Measurements on Cs2CdSn3Se8 (P212121) find a = 7.934, b = 12.734, c = 18.539 Å (293 K, diffraction, on the paper's own axes). PBE+D3 gives Cs2CdSn3Se8 (P212121) a lattice constant a of 7.956 Å, a lattice constant b of 12.600 Å and a lattice constant c of 18.529 Å.